Sc$_{2}$YAlAs$_{4}$ [Pmmm, no. 47], at 5 gigapascals | MACE-MPA-0 (machine-learned potential) | V/N 20 Å³/atom
BiF$_{3}$ [Pnma, no. 62] | DFT (PBEsol) | V/N 13 Å³/atom; vs expt.: BiF3 (Fm-3m): volume = 12.10 Å³/atom (295 K, diffraction)
B3 BeSe | r²SCAN+D4 | V/N 17 Å³/atom
wurtzite GaN, +0.75% (0001) biaxial strain | DFT (PBEsol) | V/N 11 Å³/atom; vs expt.: unstrained GaN (P63mc): volume = 11.52 Å³/atom (diffraction)
CdHgCa$_{2}$S$_{4}$ [P3m1, no. 156] | MACE-MPA-0 (machine-learned potential) | V/N 29 Å³/atom
TiMoCN [P3m1, no. 156], under uniaxial strain of +1% in the [1$\bar{1}$00] direction | DFT (PBE) | V/N 10 Å³/atom
Sc$_{2}$InN$_{3}$ [P$\bar{3}$m1, no. 164], at 4.5 gigapascals | MS2 | V/N 12 Å³/atom
PbBi [P4/mmm, no. 123] | DFT (PBEsol) | V/N 30 Å³/atom
ZrSiC$_{2}$ [P6$_{3}$mc, no. 186] | PBE+SOC | V/N 13 Å³/atom
α-quartz-type GaAsO$_{4}$ | SevenNet-l3i5 (machine-learned potential) | V/N 15 Å³/atom; vs expt.: volume = 13.63 Å³/atom (293 K, diffraction)
AuAg$_{2}$Sn [P$\bar{6}$m2, no. 187] | PBEsol+D3(BJ) | V/N 18 Å³/atom
Ga$_{2}$AlP$_{3}$ [I$\bar{4}$m2, no. 119] | PET-OMat-S+D3(BJ) (machine-learned potential) | V/N 20 Å³/atom
GaAl2As3 [P3m1] | DFT (PBEsol) | V/N 23 Å³/atom
CoCu [C2/m, no. 12], R$\bar{3}$m ordering | DFT (PBE) | V/N 11 Å³/atom
Nb$_{2}$Co$_{3}$Ag [R$\bar{3}$m, no. 166] | PET-OMat-S (machine-learned potential) | V/N 14 Å³/atom
CdTe [P6$_{3}$/mmc, no. 194] | DFT (PBE) | V/N 29 Å³/atom; vs expt.: CdTe (F-43m): volume = 34.01 Å³/atom (diffraction)
Ta$_{6}$NbC$_{7}$ [R$\bar{3}$m, no. 166] | PET-MAD-S 1.6 (machine-learned potential) | V/N 11 Å³/atom
Sb$_{3}$AsSe$_{3}$ [R3m, no. 160], under uniaxial strain of +2.4% in the [1$\bar{1}$00] direction | r²SCAN+rVV10 | V/N 32 Å³/atom
ordered Si$_{0.5}$Sn$_{0.5}$ [R$\bar{3}$m, no. 166] | SevenNet-0 (machine-learned potential) | V/N 28 Å³/atom
CdZn2Se3 [P3m1], +0.5% uniaxial strain along [11-20] | DFT (PBE) | V/N 26 Å³/atom
MgSc$_{2}$ZrO$_{6}$ [P2$_{1}$/c, no. 14] | DFT (PBEsol) | V/N 11 Å³/atom
Nb2S3Se [P-6m2], P3m1 order with 15% unlike pairs | GFN1-xTB (tight binding) | V/N 16 Å³/atom
PbSnPAs [R3m] | rev-vdW-DF2 | V/N 32 Å³/atom
CsCl-type RuSi [Pm-3m] | LAK | V/N 13 Å³/atom